1. ZnSn<sub>2</sub>O<sub>5</sub> (Cmcm), (001) facet, 15.4 Å slab: revTPSS theoretical band gap 0.9 eV
2. TiCrAlC (P-3m1), (10-10) facet, 12.8 Å slab: r2SCAN (remark: doubtful) theoretical band gap 0.0 eV
3. beta-MgCl<sub>2</sub> (P-3m1), 2D slab, 3 monolayers: HSE06@PBE theoretical band gap 7.1 eV [measured: bulk MgCl2 (R-3m): band gap 7.5 eV (estimated from Cl K X-ray emission and absorption spectra)]
4. PbI<sub>2</sub> (Cmce), 2D slab, 4 monolayers: rev-vdW-DF2 theoretical band gap 2.2 eV [measured: PbI2 (R-3m): band gap 2.98 eV (film, 1 layer, scanning tunnelling spectroscopy)]